First-principles data

Mo in Fm-3m, No. 225 / r²SCAN+rVV10 / calculated energy gap: 0.0 eV; vs experiment: Mo (phase not stated): band gap 0 eV (a metal, no gap)
MnAu2 in I4/mmm, No. 139, +3% biaxial strain in the (001) plane, other dimensions held / AM05 / calculated energy gap: 0.0 eV
CaPbSn2O6 in P4/mmm, No. 123, at 5 GPa / PBE / calculated energy gap: 1.8 eV
SnZnO2 in Pm, No. 6 / HSE06@PBE / calculated energy gap: 1.6 eV
Ni4In3Al3 in P2/m, No. 10, -2.4% uniaxial strain along [100] / PBE / calculated energy gap: 0.0 eV
La2LuTaO7 in Cmmm, No. 65 / r2SCAN / calculated energy gap: 3.5 eV
SnSi2O6 in C2, No. 5, +1% uniaxial strain along [100] / PBE0@PBE / calculated energy gap: 5.8 eV
CaCdSbI in Pmm2, No. 25, at 1 GPa / PBE / calculated energy gap: 1.2 eV
Cs3Sb in Fm-3m, No. 225, at 2 GPa / B3LYP / calculated energy gap: 2.3 eV; vs experiment: Cs3Sb (cubic) at ambient pressure: band gap 1.6 eV
Al2PAs in P-4m2, No. 115, -1.2% biaxial strain in the (001) plane / PBE / calculated energy gap: 1.2 eV
alpha-Ga2O3 in R-3c, No. 167, +1.6% biaxial strain in the (0001) plane / HSE06@PBE / calculated energy gap: 4.1 eV; vs experiment: unstrained Ga2O3 (α, corundum, R-3c): band gap 5.1 eV
Na2Cu4S3 in C2/m, No. 12, -1.2% biaxial strain in the (010) plane / PBEsol / calculated energy gap: 0.0 eV
SnMgO2 in Imma, No. 74, +2% biaxial strain in the (001) plane / HSE06 / calculated energy gap: 2.5 eV
CdZnSe2 in P3m1, No. 156 / B3PW91 / calculated energy gap: 1.9 eV; vs experiment: CdZnSe2 (alloy, F-43m): band gap 2.1 eV (experimental value quoted from Adachi's 2009 compilation)
cubic CaTiO3 in Pm-3m, No. 221 / HSE06 / calculated energy gap: 3.3 eV; vs experiment: CaTiO3 (Pnma): band gap 3.6 eV (approximate)
Ru4Rh2CoIrAl8 in Cmmm, No. 65 / vdW-DF-C09 / calculated energy gap: 0.0 eV
Ta2Nb2AsP3 in Pmm2, No. 25, +2.4% uniaxial strain along [100] / optB86b-vdW / calculated energy gap: 0.0 eV
CdS in P63mc, on the lattice of CdSe / LDA / calculated energy gap: 0.5 eV; vs experiment: unstrained CdS (hexagonal, P63mc): band gap 2.53 eV
cubic perovskite SrCoO3 in Pm-3m, No. 221 / PBEsol / calculated energy gap: 0.0 eV
In2PAs in P3m1, No. 156 / GW (G0W0@PBE) / calculated energy gap: 0.6 eV
Cd3ZnS3Se in R3m / revTPSS / calculated energy gap: 1.3 eV
Ti2MoCN2 in Imm2 / PBEsol / calculated energy gap: 0.0 eV
Al2InGaS6 in R3, at 6 GPa / HSE06@PBE / calculated energy gap: 2.6 eV
Ge2Si in Pmn2_1, No. 31 / HSE06 / calculated energy gap: 1.1 eV
CaAl2HfO6 in R32, No. 155 / HSE06 / calculated energy gap: 5.5 eV
InAlSb2 in P3m1, No. 156, +5.4% shear strain between [11-20] and [0001] / AM05 / calculated energy gap: 0.4 eV
Mn3Ag2Cu5 in P4/mmm, No. 123, on the lattice of Mn3Ag2Zn5 / LDA / calculated energy gap: 0.0 eV
HfZrSe4 in Pc, +2% biaxial strain in the (010) plane, other dimensions held / HSE06@PBE / calculated energy gap: 1.8 eV
tetragonal WSi2, -3.6% biaxial strain in the (001) plane, other dimensions held / LAK / calculated energy gap: 0.0 eV; vs experiment: WSi2 (hexagonal, P6222): band gap 0.4 eV (film, from temperature dependence of resistivity, resistivity versus temperature)
rhombohedral perovskite BiAlO3, -1.2% uniaxial strain along [0001] / vdW-DF2 / calculated energy gap: 3.0 eV
ZnAl2O4 in Fd-3m, on the lattice of ZnGa2O4 / HSE06 / calculated energy gap: 5.1 eV
ZrWSi in P3m1 / PBE / calculated energy gap: 0.0 eV